- L10 PtZn, 7.5 GPa: DFT-PBEsol density of states within about 0.2 eV of the Fermi level 0.209 states/eV per atom, mean Fermi velocity 11.63 10⁵ m/s, shear modulus (Hill average) 84.81 GPa, Young's modulus (Hill average) 227.9 GPa, elastic constant C11 390.6 GPa, elastic constant C12 140.8 GPa
- Hf2TaC2N (space group P-3m1): DFT-PBEsol density of states within about 0.2 eV of the Fermi level 0.247 states/eV per atom, shear modulus (Hill average) 202.3 GPa, Young's modulus (Hill average) 491.9 GPa, elastic constant C11 543.9 GPa, elastic constant C12 139.6 GPa, elastic constant C13 177.9 GPa
- tetragonal GaAl2N3 (space group I-4m2): DFT-PBEsol bulk modulus 198 GPa
- α-Sn, under uniaxial strain of +2% in the [111] direction, other dimensions fixed: DFT-r2SCAN (remark: without LO-TO splitting) top optical phonon 184 cm-1; vs experimental value: Sn (alpha-Sn, diamond structure, Fd-3m): highest zone-centre phonon 197 cm⁻¹ (film, Raman spectroscopy)
- hcp Re, 2 GPa: PET-OMAD-S (machine-learned potential) bulk modulus 336 GPa; vs experimental value: Re (hcp, P63/mmc) at ambient pressure: bulk modulus 372 GPa
- MoTaCN (space group P4/mmm): DFT-PBEsol energy of formation -0.50 eV/atom
- rock-salt TiN, +0.5% isotropic strain within the (110) plane: DFT-PBEsol density of states within about 0.2 eV of the Fermi level 0.408 states/eV per atom, mean Fermi velocity 7.233 10⁵ m/s, Drude plasma energy (mean over directions) 7.855 eV, resistivity times mean free path, ρλ (mean over directions) 6.019 10⁻¹⁶ Ω m², energy relative to the unstrained cell 0.871 meV/atom, mean in-plane stress, positive in tension 3.026 GPa; vs experimental value: unstrained TiN (Fm-3m): plasma energy 7 eV
- anti-CdI2-type Ag2F, uniaxial strain ε = -1% along [1-100]: RPBE volume 16.6 Å³/atom; vs experimental value: unstrained Ag2F (P-3m1): volume 14.56 Å³/atom (diffraction)
- LiRhAl2 (space group Fm-3m): DFT-PBEsol elastic constant C44 104.3 GPa, Poisson's ratio (Hill average) 0.285, longitudinal speed of sound in a polycrystal 6.504 km/s, transverse speed of sound in a polycrystal 3.565 km/s, elastic Debye temperature 498.5 K
- tetragonal TiTaCN (space group P4/mmm): DFT-PBEsol density 10.40 g/cm³, mean distance to the nearest neighbour 2.166 Å, lattice constant a 3.063 Å, lattice constant c 4.334 Å, mean distance from the Ta site to its 6 nearest neighbours 2.167 Å
- trigonal In3P2As (space group P3m1): DFT-PBEsol volume 26.3 Å³/atom
- trigonal MgCd2Te3 (space group P3m1): HSE06@PBE calculated band gap 1.87 eV